Calculated properties

When CaMn2O4 (Pbcm) is measured, the volume is 10.64 Å³/atom (2 K, diffraction). We ran DFT (r2SCAN) on CaMn$_{2}$O$_{4}$ (Fdd2, No. 43) and found that its average volume per atom is 11.8 A^3/atom. We ran r2SCAN+D4 on YSeCl7 (R3) and found that its average volume per atom is 28.6 A^3/atom.